Simulation summary

## lead aluminum niobium oxide (Pb2AlNbO6) (P4/mmm)
PBEsol results
formation energy: -2.22 eV per atom

## ZrP2S6 (Fdd2), +2.4% biaxial strain in the (100) plane, other dimensions held
PBEsol results
mean distance to the nearest neighbour: 2.088 Å
shortest distance from Zr to its first shell of neighbours: 2.552 Å
longest distance from Zr to its first shell of neighbours: 2.577 Å

## ordered Cd0.5Zn0.5Cl2, freestanding sheet
optB88-vdW results
electron affinity: 4.16 eV

## willemite-II Si3N4, +1% [111] uniaxial strain
GFN1-xTB (tight binding) results
volume: 10.5 Å³ per atom
observed: unstrained Si3N4 (P63/m): volume = 10.39 Å³/atom (150 K, diffraction)

## YSc2InN4 (R-3m)
HSE06 results
computed band gap: 1.72 eV

## 2H beta-GaSe, ε_biax = +2% in the (0001) plane
LDA results
energy relative to the unstrained cell: 6.757 meV/atom
mean in-plane stress, positive in tension: 2.271 GPa

## palladium nickel silicide (PdNiSi2) (Pmn21)
optB88-vdW results
formation energy: -0.38 eV per atom

## NiFe intermetallic (R-3m), ε_biax = +0.5% in the (0001) plane
PBE results
density of states within about 0.2 eV of the Fermi level: 0.933 states/eV per atom
mean Fermi velocity: 3.390 10⁵ m/s
spin polarisation near the Fermi level: -63.50 %
largest spin moment on one atom: 2.576 μB
mean in-plane stress, positive in tension: 1.729 GPa
observed: unstrained NiFe (alloy, Fm-3m): ordered moment = 2.6 μB (for Fe, neutron diffuse scattering)